Computed values

When MgTiO3 (R-3) is measured, the bulk modulus is 161 GPa (single crystal, high-pressure single-crystal X-ray diffraction).
Task: estimate the r²SCAN result for MgTiO$_3$ (magnesium titanate) in I4/mcm.
Answer: gap slope with pressure 4.3 meV/GPa, calculated gap slope with log volume -0.84 eV, calculated least direct gap slope with log volume -1.07 eV and hydrostatic bulk modulus 194 GPa